Calculated properties

| formula | symmetry | case | theory | volume [Å³/atom] | experiment |
|---|---|---|---|---|---|
| CaPPt3 | P4mm | - | DFT-PBEsol | 17 | - |
| Au2S | Pn-3m | at 2 GPa | DFT-HSE06 | 24 | Au2S (Pn-3m) at ambient pressure: volume 21.09 Å³/atom (diffraction) |